Computed values

With hybrid DFT (HSE06), we obtain for ordered Cd₀.₇₅Hg₀.₂₅S₀.₂₅Te₀.₇₅ in Pm a unit-cell parameter a of 7.395 Å, a unit-cell parameter b of 4.516 Å, a lattice constant c of 7.835 Å, a ρ_calc of 6.046 g/cc, a mean nearest-neighbour distance of 2.700 Å and a conventional unit-cell parameter β of 90.09 deg.

With hybrid DFT (HSE06), we obtain for ordered Mg₀.₄Cd₀.₄Hg₀.₂Te in R3m ((0001)-plane biaxial strain: -1.2%) a unit-cell parameter a of 4.564 Å, a lattice constant c of 56.88 Å, a ρ_calc of 5.399 g/cc, a mean nearest-neighbour distance of 2.804 Å, a shortest Cd–neighbor distance in the first coordination shell of 2.818 Å and a d_max from Cd to its first coordination shell of 2.843 Å.

With DFT (r2SCAN), we obtain for ordered Sn₀.₁₂₅Si₀.₈₇₅ in R3 a unit-cell parameter a of 9.697 Å, a lattice constant c of 5.810 Å, a ρ_calc of 3.320 g/cc, a mean nearest-neighbour distance of 2.371 Å, a shortest Si–neighbor distance in the first coordination shell of 2.322 Å and a d_max from Si to its first coordination shell of 2.615 Å.

Calculations on ordered Cu₂HgSi₀.₅Ge₀.₅S₄ in Pm (under uniaxial strain of +1% in the [100] direction) with hybrid DFT (HSE06) yield a unit-cell parameter a of 6.378 Å, a unit-cell parameter b of 7.661 Å, a lattice constant c of 6.540 Å, a ρ_calc of 5.261 g/cc, a mean nearest-neighbour distance of 2.268 Å and a shortest Hg–neighbor distance in the first coordination shell of 2.547 Å.

Calculations on MgCdHgSeTe2 in P1 with hybrid DFT (HSE06) yield a unit-cell parameter a of 14.94 Å, a unit-cell parameter b of 4.522 Å, a lattice constant c of 6.344 Å, a ρ_calc of 5.742 g/cc, a mean nearest-neighbour distance of 2.702 Å and a mean bond length at the Cd site for 4-fold coordination of 2.789 Å.

With hybrid DFT (HSE06), we obtain for YSc2AlN4 in R-3m a unit-cell parameter a of 3.180 Å, a lattice constant c of 31.00 Å, a ρ_calc of 4.806 g/cc, a mean nearest-neighbour distance of 2.222 Å, a shortest Al–neighbor distance in the first coordination shell of 2.151 Å and a d_max from Al to its first coordination shell of 2.151 Å.

Calculations on Pt2Mo-type VNi₂ (under uniaxial strain of +3% in the [001] direction) with DFT (r2SCAN) yield a unit-cell parameter a of 2.519 Å, a unit-cell parameter b of 3.448 Å, a lattice constant c of 7.763 Å, a ρ_calc of 8.292 g/cc, a mean nearest-neighbour distance of 2.496 Å and a shortest Ni–neighbor distance in the first coordination shell of 2.496 Å. Experimentally, VNi2 (Immm) has a = 2.559, b = 3.549, c = 7.641 Å (diffraction, on the paper's own axes).

With r2SCAN+D3(BJ), we obtain for Hf4TiS6Se4 in P3m1 (+1% uniaxial strain along [1-100]) a unit-cell parameter a of 3.667 Å, a lattice constant c of 29.82 Å, a ρ_calc of 6.110 g/cc, a mean nearest-neighbour distance of 2.551 Å, a shortest Se–neighbor distance in the first coordination shell of 2.591 Å and a d_max from Se to its first coordination shell of 2.666 Å.

With DFT (r2SCAN), we obtain for HfTiZn2 in Fm-3m a unit-cell parameter a of 6.410 Å, a ρ_calc of 9.006 g/cc and a mean nearest-neighbour distance of 2.776 Å.

With DFT (r2SCAN), we obtain for ordered Mg₀.₅Zn₀.₅S in Pmc2₁ a unit-cell parameter a of 3.907 Å, a unit-cell parameter b of 6.794 Å, a lattice constant c of 6.368 Å, a ρ_calc of 3.022 g/cc and a mean nearest-neighbour distance of 2.364 Å.

Calculations on bismuth molybdenum nitride (BiMoN₃) in Cmcm ((001)-plane biaxial strain: -1%) with hybrid DFT (HSE06) yield a unit-cell parameter a of 3.469 Å, a unit-cell parameter b of 13.32 Å, a lattice constant c of 6.173 Å, a ρ_calc of 8.076 g/cc, a mean nearest-neighbour distance of 1.913 Å and a shortest Mo–neighbor distance in the first coordination shell of 1.791 Å.

With DFT (r2SCAN), we obtain for SnCl2 in P21/m a unit-cell parameter a of 5.735 Å, a unit-cell parameter b of 4.172 Å, a lattice constant c of 8.240 Å, a ρ_calc of 3.441 g/cc, a mean nearest-neighbour distance of 2.636 Å and a mean bond length at the Sn site for 7-fold coordination of 3.018 Å. When SnCl2 (orthorhombic, Pnma) is measured, the density is 3.9 g/cm³.

With r2SCAN+rVV10, we obtain for SrBi2S4 in R-3m a unit-cell parameter a of 4.091 Å, a lattice constant c of 38.43 Å, a ρ_calc of 5.670 g/cc and a mean nearest-neighbour distance of 2.828 Å.

Calculations on lead cadmium zinc selenide (PbCd₃Zn₂Se₆) in Cm with DFT (r2SCAN) yield a unit-cell parameter a of 15.40 Å, a unit-cell parameter b of 4.229 Å, a lattice constant c of 10.70 Å, a ρ_calc of 5.858 g/cc, a mean nearest-neighbour distance of 2.558 Å and a conventional unit-cell parameter β of 110.9 deg.

Calculations on gallium aluminum antimonide (Ga₂AlSb₃) in F222 with DFT (r2SCAN) yield a unit-cell parameter a of 3.128 Å, a unit-cell parameter b of 7.753 Å, a lattice constant c of 23.22 Å, a ρ_calc of 6.273 g/cc, a mean nearest-neighbour distance of 2.828 Å and a mean bond length at the Sb site for 6-fold coordination of 2.941 Å.

With hybrid DFT (HSE06), we obtain for ordered Cd₀.₂₅Zn₀.₇₅O in R3m ((11-20)-plane biaxial strain: -1.6%) a unit-cell parameter a of 3.274 Å, a lattice constant c of 32.38 Å, a ρ_calc of 6.076 g/cc, a mean nearest-neighbour distance of 1.978 Å, a shortest Cd–neighbor distance in the first coordination shell of 2.125 Å and a d_max from Cd to its first coordination shell of 2.182 Å.

With hybrid DFT (HSE06), we obtain for LaCoPoO₆ in P312 a unit-cell parameter a of 5.159 Å, a lattice constant c of 5.264 Å, a ρ_calc of 6.881 g/cc and a mean nearest-neighbour distance of 1.982 Å.

With DFT (r2SCAN), we obtain for GeSi₅C₅Sn in P3m1 (at 20 GPa) a unit-cell parameter a of 3.126 Å, a lattice constant c of 16.20 Å, a ρ_calc of 4.746 g/cc, a mean nearest-neighbour distance of 1.889 Å, a shortest C–neighbor distance in the first coordination shell of 1.785 Å and a d_max from C to its first coordination shell of 2.125 Å.

With DFT (r2SCAN), we obtain for delafossite PdCoO₂ in R-3m ((0001)-plane biaxial strain: -1.2%) a unit-cell parameter a of 2.792 Å, a lattice constant c of 17.86 Å, a ρ_calc of 8.158 g/cc, a mean nearest-neighbour distance of 1.913 Å, a shortest O–neighbor distance in the first coordination shell of 1.883 Å and a d_max from O to its first coordination shell of 2.002 Å. In experiments on unstrained PdCoO2 (3R delafossite, R-3m), a = 2.83, c = 17.73 Å (300 K).

Calculations on Bi₂Si₂O₇ in C2/m with hybrid DFT (HSE06) yield a unit-cell parameter a of 7.068 Å, a unit-cell parameter b of 9.350 Å, a lattice constant c of 4.712 Å, a ρ_calc of 6.353 g/cc, a mean nearest-neighbour distance of 1.748 Å and a conventional unit-cell parameter β of 100.3 deg.

Calculations on SBr in Aea2 with HSE06+D3 yield a unit-cell parameter a of 13.86 Å, a unit-cell parameter b of 7.255 Å, a lattice constant c of 5.320 Å, a ρ_calc of 2.780 g/cc, a mean nearest-neighbour distance of 2.078 Å and a shortest Br–neighbor distance in the first coordination shell of 2.231 Å. Experiment gives SBr (Aea2) a = 13.49, b = 6.788, c = 5.245 Å (diffraction, on the paper's own axes).

Calculations on hafnium tantalum platinum sulfide (HfTa₂Pt₂S₁₀) in C2/m ((100)-plane biaxial strain: -0.75%) with r2SCAN+D3(BJ) yield a unit-cell parameter a of 13.17 Å, a unit-cell parameter b of 3.453 Å, a lattice constant c of 13.16 Å, a ρ_calc of 6.955 g/cc, a mean nearest-neighbour distance of 2.409 Å and a shortest Pt–neighbor distance in the first coordination shell of 2.368 Å.

Calculations on InAl2P2As in I-4m2 (-1.2% uniaxial strain along [110]) with DFT (r2SCAN) yield a unit-cell parameter a of 3.997 Å, a lattice constant c of 17.14 Å, a ρ_calc of 3.709 g/cc, a mean nearest-neighbour distance of 2.421 Å, a shortest Al–neighbor distance in the first coordination shell of 2.385 Å and a d_max from Al to its first coordination shell of 2.453 Å.

Calculations on the V-Co-Al compound VCo₃Al₂ in P4/mmm with DFT (r2SCAN) yield a unit-cell parameter a of 2.845 Å, a lattice constant c of 8.620 Å, a ρ_calc of 6.705 g/cc, a mean nearest-neighbour distance of 2.452 Å and a mean bond length at the V site for 8-fold coordination of 2.444 Å.

With DFT (r2SCAN), we obtain for ScInAl2N4 in R-3m (at 5 GPa) a unit-cell parameter a of 3.036 Å, a lattice constant c of 29.87 Å, a ρ_calc of 5.635 g/cc, a mean nearest-neighbour distance of 2.112 Å, a shortest Al–neighbor distance in the first coordination shell of 2.068 Å and a d_max from Al to its first coordination shell of 2.078 Å.

With r2SCAN+D3(BJ), we obtain for 4H-SnS₂ a unit-cell parameter a of 3.658 Å, a lattice constant c of 11.90 Å, a ρ_calc of 4.403 g/cc, a mean nearest-neighbour distance of 2.568 Å and a mean bond length at the Sn site for 6-fold coordination of 2.569 Å. When it is measured, a = 3.65, c = 11.8 Å (berndtite-4H). When SnS2 (berndtite, P-3m1) is measured, the density is 4.5 g/cm³ (synthetic).

Calculations on Ti₂TaS₅Se in P3m1 (at 6 GPa) with r2SCAN+D3(BJ) yield a unit-cell parameter a of 3.339 Å, a lattice constant c of 16.41 Å, a ρ_calc of 5.408 g/cc, a mean nearest-neighbour distance of 2.418 Å, a shortest Ti–neighbor distance in the first coordination shell of 2.384 Å and a d_max from Ti to its first coordination shell of 2.395 Å.

With DFT (r2SCAN), we obtain for Nb5Ag in Cmmm (-1.5% uniaxial strain along [100]) a unit-cell parameter a of 4.617 Å, a unit-cell parameter b of 13.59 Å, a lattice constant c of 3.396 Å, a ρ_calc of 8.920 g/cc, a mean nearest-neighbour distance of 2.807 Å and a shortest Nb–neighbor distance in the first coordination shell of 2.784 Å.

Calculations on B2 VRu in Pm-3m (under uniaxial strain of +3% in the [111] direction) with DFT (r2SCAN) yield a unit-cell parameter a of 2.998 Å, a ρ_calc of 9.382 g/cc, a mean nearest-neighbour distance of 2.573 Å, a shortest Ru–neighbor distance in the first coordination shell of 2.573 Å, a d_max from Ru to its first coordination shell of 2.664 Å and an avg. transverse strain εT of -0.960 %. Experiment gives unstrained VRu (Pm-3m) a = 3.003 Å (polycrystal, X-ray diffraction).

Calculations on wurtzite ZnTe in P63mc (+1% biaxial strain in the (11-20) plane) with hybrid DFT (HSE06) yield a unit-cell parameter a of 4.361 Å, a lattice constant c of 7.203 Å, a ρ_calc of 5.448 g/cc, a mean nearest-neighbour distance of 2.667 Å, a shortest Zn–neighbor distance in the first coordination shell of 2.667 Å and a d_max from Zn to its first coordination shell of 2.685 Å. In the lab, unstrained ZnTe (P63mc) shows a = 4.27, c = 6.99 Å (diffraction). In the lab, unstrained ZnTe (zincblende, F-43m) shows a density of 5.64 g/cm³.

With DFT (r2SCAN), we obtain for NbPt2 in P6/mmm (at 12 GPa) a unit-cell parameter a of 4.457 Å, a lattice constant c of 2.686 Å, a ρ_calc of 17.36 g/cc, a mean nearest-neighbour distance of 2.611 Å and an average Pt-site bond length (11 nearest neighbors) of 2.773 Å.

With DFT (r2SCAN), we obtain for titanium rhodium nitride (Ti₂RhN) in R-3m a unit-cell parameter a of 2.939 Å, a lattice constant c of 19.73 Å, a ρ_calc of 7.177 g/cc and a mean nearest-neighbour distance of 2.231 Å.